{"compound": "Y2ZrN3", "space_group": "P-3m1", "system": "at 16 GPa", "method": "HSE12s", "remark": "without LO-TO splitting", "top zone-centre optical mode [cm^-1]": 577}
{"compound": "intermetallic YPt", "space_group": "P63/mmc, #194", "method": "HSE", "remark": "without LO-TO splitting", "top zone-centre optical mode [cm^-1]": 183}
{"compound": "intermetallic Cu2Al3", "space_group": "P-3m1, #164", "system": "lattice fixed to that of Ru2Al3", "method": "HSE", "remark": "without LO-TO splitting", "top zone-centre optical mode [cm^-1]": 349}
{"compound": "strontium bismuth oxide SrBi2O6", "space_group": "P-31m, #162", "method": "vdW-DF-cx", "remark": "without LO-TO splitting", "top zone-centre optical mode [cm^-1]": 536}
{"compound": "In4PSb3", "space_group": "R3m", "system": "-1.5% biaxial strain in the (0001) plane", "method": "r²SCAN", "remark": "without LO-TO splitting", "top zone-centre optical mode [cm^-1]": 300}
{"compound": "BN", "space_group": "P-6m2", "system": "+0.5% uniaxial strain along [0001]", "method": "r²SCAN+rVV10", "remark": "without LO-TO splitting", "top zone-centre optical mode [cm^-1]": 1375, "measured": "unstrained BN (hexagonal, P63/mmc): highest zone-centre phonon 1370 cm⁻¹ (Lorentz oscillator parameters from literature infrared data)"}
{"compound": "Na2TiTeO6", "space_group": "R3", "system": "-1.6% biaxial strain in the (0001) plane", "method": "MACE-MPA-0 (machine-learned potential)", "remark": "without LO-TO splitting", "top zone-centre optical mode [cm^-1]": 678}
{"compound": "VSSe", "space_group": "P63mc, #186", "method": "r²SCAN+D3(BJ)", "remark": "without LO-TO splitting", "top zone-centre optical mode [cm^-1]": 382}
{"compound": "In6NP4As", "space_group": "P3m1, #156", "system": "under an applied pressure of 0.5 GPa", "method": "GFN1-xTB (tight binding)", "remark": "without LO-TO splitting", "top zone-centre optical mode [cm^-1]": 408}
{"compound": "intermetallic Zr5Mo", "space_group": "C2/m, #12", "system": "(001) in-plane biaxial strain of +2.4%, no out-of-plane cell relaxation", "method": "PET-OMat-S (machine-learned potential)", "remark": "without LO-TO splitting", "top zone-centre optical mode [cm^-1]": 179}
{"compound": "calcium rhodium arsenide Ca2Rh3As", "space_group": "R-3m, #166", "method": "PET-OMAD-S (machine-learned potential)", "remark": "without LO-TO splitting", "top zone-centre optical mode [cm^-1]": 278}
{"compound": "Li2H4O2BrI", "space_group": "Pmm2", "system": "-1% uniaxial strain along [001]", "method": "GGA-PBEsol", "remark": "without LO-TO splitting", "top zone-centre optical mode [cm^-1]": 3344}